Calculated properties

CdSnS2 in P4mm, No. 99 was studied in rev-vdW-DF2, where its volume equals 24.4 Å³ per atom.
B2 AgSc was studied in r²SCAN, where its volume equals 20.0 Å³ per atom. In experiments on AgSc (Pm-3m), the volume is 19.86 Å³/atom (diffraction).